In experiments on unstrained Se (P3121), the volume is 27.26 Å³/atom (diffraction). With rev-vdW-DF2, we obtain for trigonal Se (P3121) (-0.8% biaxial strain in the (11-20) plane) a mean atomic volume of 25 Å³/atom.

Calculations on Pt2Al (Cmc2_1, no. 36) with HSE06 hybrid DFT (remark: without LO-TO splitting) yield a maximum zone-center phonon frequency (no LO-TO splitting) of 359 cm-1.

Calculations on HfTi2Pt9 (P-3m1, no. 164) with MACE-MPA-0 (machine-learned potential) yield a shear sound speed (polycrystalline) of 2.452 km/s and a Debye characteristic temperature from elastic data of 326.2 K.

With r2SCAN meta-GGA, we obtain for GaPSSe3 (P1, no. 1) (biaxial ε_∥ = +1.5%, (001) plane) (remark: without LO-TO splitting) a maximum zone-center phonon frequency (no LO-TO splitting) of 507 cm-1.